First-principles data

* thallium(I) oxide (space group No. 166): HSE06+D3(BJ) calculated band-gap energy 1.0 eV
* GaCuRbF6 (space group No. 149): MS-B86bl E_f -2.2 eV atom⁻¹
* MnSbS2Br (space group C2/m), -3% biaxial strain in the (001) plane, other dimensions held: DFT-r2SCAN average nearest-neighbor distance 2.541 Å, minimum first-shell distance around Sb 2.501 Å, maximum distance from Sb to its first-shell neighbors 2.947 Å
* SnPtU (space group No. 189), uniaxially strained by +0.5% along [1-100]: DFT-PBEsol volume 21 Å^3/atom [experiment: unstrained SnPtU (F-43m): volume 24.14 Å³/atom (diffraction)]